Simulation summary

At the mBEEF level, monoclinic V4Cd5O12 (C2/c, monoclinic) shows a net magnetic moment μ of 0.3 μ_B/atom.
According to rev-vdW-DF2, monoclinic CrPTe3 (C2/m, monoclinic) has a shortest bond length from Cr to its first coordination sphere of 2.712 Å and a distance from Cr to its farthest first-shell neighbor of 2.715 Å.
At the TASK level, post-perovskite MgGeO3 (Cmcm) (at 8 GPa) shows a calculated band-gap energy of 5.1 eV. As measured, MgGeO3 (Pbca) at ambient pressure has an optical gap of 5.68 eV (polycrystal, 295 K, diffuse reflectance).
At the DFT-HSE06 level, Tl2CdPbS4 (I-42m) shows an average electron effective mass of 0.47 m0.
At the DFT-r2SCAN level, monoclinic Hf2CN (C2/m, monoclinic) (at 1.5 gigapascals) shows a density of states within about 0.2 eV of the Fermi energy of 0.211 states/eV per atom.
At the PET-OMAD-S (machine-learned potential) level, tetragonal PtPdAuGa (P4mm, tetragonal) shows a V/N of 15 A^3/atom.
According to DFT-PBEsol, orthorhombic RuCuAl (Imma, orthorhombic) (+0.5% uniaxial deformation along [001]) has a density of states within about 0.2 eV of the Fermi energy of 0.837 states/eV per atom, a degree of spin polarisation around EF of -16.46 %, a highest spin magnetic moment among all atomic sites of 0.459 μ_B, a ΔE vs. the undeformed cell of 0.219 meV atom⁻¹ and an axial stress under uniaxial loading (tensile positive) of 1.257 GPa.
According to DFT-PBEsol, trigonal Ti5Cu3Ru2 (P3m1, trigonal) has a density of states within about 0.2 eV of the Fermi energy of 1.048 states/eV per atom.
According to AM05, monoclinic La6BiSbO6 (Cm, monoclinic) has a calculated Eg (direct) of 0.652 eV.
According to DFT-HSE06, rhombohedral ScVB2O6 (R-3, rhombohedral) has a calculated band-gap energy of 3.4 eV.
At the DFT-PBEsol level, orthorhombic Y8C2BiPb3 (Amm2, orthorhombic) (under biaxial strain of +1.6% in the (001) plane) shows a V/N of 26 A^3/atom.
According to DFT-PBEsol, double perovskite La2ZnIrO6 (at 2.5 gigapascals) has a calculated band-gap energy of 0.0 eV.
According to BEEF-vdW, Pt2Pd3Si4 (P3m1) (at 5 GPa) has a density of states within about 0.2 eV of the Fermi energy of 0.363 states/eV per atom.
According to DFT-PBEsol, hexagonal Zn4AlGaO7 (P6_3/mmc, hexagonal) (under biaxial strain of -3% in the (0001) plane) has an average electron effective mass of 0.22 m0.
According to DFT-PBEsol, cubic ScP (scandium phosphide) (Fm-3m, cubic) (using the GaP cell parameters) has a density of states within about 0.2 eV of the Fermi energy of 0.135 states/eV per atom, a Hill shear modulus of 76.62 GPa, a Young's modulus (Voigt–Reuss–Hill average) of 196.0 GPa, a C11 of 351.2 GPa, a C12 of 45.98 GPa and a C44 of 46.42 GPa.
At the HSE06+D3 level, trigonal ZrP2O6F2 (P-3m1, trigonal) shows a calculated band-gap energy of 6.1 eV.